Calculated properties

## tetragonal PbO
optB88-vdW results
bulk modulus: 29 GPa
observed: bulk modulus = 23.1 GPa (powder, high-pressure X-ray diffraction)

## BaY2FeO5 (Immm)
SevenNet-0 (machine-learned potential) results
bulk modulus: 109 GPa

## orthorhombic WNb$_3$O$_8$ (Pmmm)
PET-OMat-S (machine-learned potential) results
bulk modulus: 229 GPa

## monoclinic Ga$_4$Al$_2$P$_3$N$_3$ (Pm)
DFT (PBEsol) results
bulk modulus: 114 GPa

## cubic LaYTi$_2$S$_6$ (Fm-3m)
SevenNet-0 (machine-learned potential) results
bulk modulus: 107 GPa

## InC (Fm-3m)
r2SCAN meta-GGA results
bulk modulus: 142 GPa

## rock-salt HfN
PET-MAD-S 1.6 (machine-learned potential) results
bulk modulus: 232 GPa
observed: bulk modulus = 306 GPa (rock salt, from single-crystal elastic constants)

## wurtzite InN (P6$_3$mc)
PET-OMAD-S (machine-learned potential) results
bulk modulus: 129 GPa
observed: bulk modulus = 126 GPa (wurtzite)

## Sn7S2Se5 (C2/m)
PET-MAD-S 1.6 (machine-learned potential) results
bulk modulus: 51 GPa

## YSe (Fm-3m), on the lattice of YS
DFT-LDA results
bulk modulus: 159 GPa
observed: unstrained YSe (Fm-3m): bulk modulus = 82 GPa

## W2S3Se (P3m1)
PBE+D3(BJ) results
bulk modulus: 64 GPa

## rhombohedral AgGaO$_2$ (R-3m), same cell size and shape as AgInO$_2$
r2SCAN meta-GGA results
bulk modulus: 55 GPa
observed: AgGaO2 (delafossite, R-3m): bulk modulus = 172 GPa (powder, high-pressure X-ray diffraction)